According to rVV10, GeCl3F3Si (C2/m) (at 3 GPa) has a hole effective mass (harmonic mean over directions) of 1.299 m_e. According to PET-OMat-S (machine-learned potential), monoclinic CoNiCu3Al5 (Cm, monoclinic) has a mean atomic volume of 13 A^3/atom. At the SCAN+rVV10 level, cubic Cs3AsF6 (Fm-3m, cubic) shows a formation energy per atom of -2.7 eV per atom. According to r2SCAN meta-GGA, monoclinic Sr4CrFeO6 (C2/m, monoclinic) has a formation energy per atom of -2.6 eV per atom. According to HSE06 hybrid DFT, hexagonal CsScS2 (P63/mmc, hexagonal) (external pressure of 0.5 GPa) has a calculated minimum vertical band gap of 3.612 eV. According to DFT (PBEsol), monoclinic Cu2MnF6 (C2/m, monoclinic) has a mean atomic volume of 11 A^3/atom. At the MACE-MPA-0 (machine-learned potential) level, orthorhombic InAl2B2BiSb4 (Imm2, orthorhombic) shows a formation energy per atom of 0.2 eV per atom. According to SevenNet-l3i5+D3(BJ) (machine-learned potential), orthorhombic silicon diselenide (SiSe2) (Ibam, orthorhombic) (+0.75% [100] uniaxial strain) has a mean atomic volume of 27 A^3/atom. Experimentally, unstrained SiSe2 (Ibam) has a volume of 28.28 Å³/atom (diffraction).